In experiments on ZnF2 (P42/mnm), the density is 4.9 g/cm³ (tetragonal) and a = 4.703, c = 3.134 Å (rutile). Calculations on rutile ZnF2 (P4_2/mnm) with GGA-PBE yield a volumetric mass density of 4.699 g cm⁻³, a cell length a of 4.794 Å, a unit-cell edge length c of 3.179 Å and an average nearest-neighbor distance at the 6-coordinate Zn site of 2.068 Å. Calculations on In3GaN4 (Pm) with GGA-PBE yield a volumetric mass density of 6.531 g cm⁻³, a ⟨dNN⟩ of 2.075 Å, a cell length a of 5.658 Å, a b lattice parameter of 3.484 Å, a unit-cell edge length c of 6.065 Å and a conventional unit cell angle β of 90.07 deg. With GGA-PBEsol, we obtain for HfGeSi2O8 (Imm2) a volumetric mass density of 6.313 g cm⁻³, a ⟨dNN⟩ of 1.814 Å, a cell length a of 6.167 Å, a b lattice parameter of 6.395 Å, a unit-cell edge length c of 5.806 Å and an average nearest-neighbor distance at the 6-coordinate Hf site of 2.032 Å. Experimentally, K2MnF6 (Fm-3m) has a density of 2.891 g/cm³ (cubic, K2PtCl6 type, X-ray diffraction) and a = 8.22 Å (powder, experimental value quoted from Hoppe and Hofmann). Calculations on cubic K2MnF6 with GGA-PBEsol yield a volumetric mass density of 3.043 g cm⁻³, a ⟨dNN⟩ of 2.056 Å, a cell length a of 8.141 Å and an average nearest-neighbor distance at the 12-coordinate K site of 2.886 Å.